diplatinum silicide in I4/mmm, +3.6% (100) biaxial strain
functional: SCAN+rVV10
volume: 15.3 Å³ per atom
experiment: unstrained Pt2Si (I4/mmm): volume = 15.49 Å³/atom (diffraction)

Bi4Al2CaBa in Imma
functional: PET-OMAD-S (machine-learned potential)
volume: 29.4 Å³ per atom

PtCo5NbTi in Pmm2
functional: DFT (PBEsol)
shear modulus (Hill average): 144.7 GPa
Young's modulus (Hill average): 365.5 GPa
Poisson's ratio (Hill average): 0.263
longitudinal speed of sound in a polycrystal: 6.398 km/s
transverse speed of sound in a polycrystal: 3.628 km/s
elastic Debye temperature: 526.0 K

SnUO4 in I4_1/amd
functional: EV93
remark: doubtful: the gap is so narrow that the bands may be crossed or inverted
computed smallest direct gap: 0.139 eV